## InBGa4Al6Sb12 (Cm)
PW91 results
remark: doubtful: it includes the strain energy of another functional's geometry
formation energy: -0.11 eV/atom

## Mo3MnAl2 (P4mm)
DFT-PBEsol results
lowest optical phonon at the zone centre (negative if imaginary): 113.0 cm⁻¹

## CoCuAl (110) surface (F-43m), 9.8 Å thick film
DFT-PBEsol results
remark: doubtful: the cells may differ in a second way, such as a distortion that only some of them made, so their differences needn't come from the stated change
net magnetic moment: 0.31 μB/atom

## LaZn3Pb2 (P6/mmm)
DFT-PBEsol results
volume: 23.4 Å³/atom

## CuAl2-type chromium diantimonide
DFT-PBE results
net magnetic moment: 0.68 μB/atom
expt.: saturation moment per atom 0.4 μB (saturation moment)

## GdPt3 (Pm-3m), (111) surface, 4.7 Å film
DFT-PBEsol results
density of states within about 0.2 eV of the Fermi level: 1.062 states/eV per atom
spin polarisation near the Fermi level: -1.60 %
largest spin moment on one atom: 6.908 μB

## MgZn2O3 (Cm)
DFT-PBE results
formation energy: -1.85 eV/atom

## alpha-lead dioxide (Pbcn), neutral H at an interstitial site, supercell of 24 atoms, under lead-rich conditions
DFT-PBE results
remark: doubtful: it includes the strain energy of another functional's geometry
formation energy: -1.24 eV

## InGa2AlO6 (P1)
DFT-PBE results
calculated band gap: 1.62 eV

## cadmium metastannate (CdSnO3) (C2/m), N atom occupying an O lattice site (next to 3 Cd and 1 Sn), 5.56% N doping
DFT-PBEsol results
lattice constant a: 11.98 Å
lattice constant b: 3.251 Å
lattice constant c: 7.410 Å
mean distance from the doped site to its 4 nearest neighbours: 2.186 Å
change in volume per atom: 0.681 %

## monoclinic InGaO3 (100) surface, 12.7 Å thick film
HSE06@PBE results
remark: doubtful: the step to a band edge, which was taken from another method's bands, may not hold here
ionization energy: 7.95 eV

## W3Mo2 (010) surface (Fmmm), 6.7 Å thick film
DFT-PBEsol results
remark: doubtful: it includes the strain energy of another functional's geometry
surface energy: 3.66 J/m2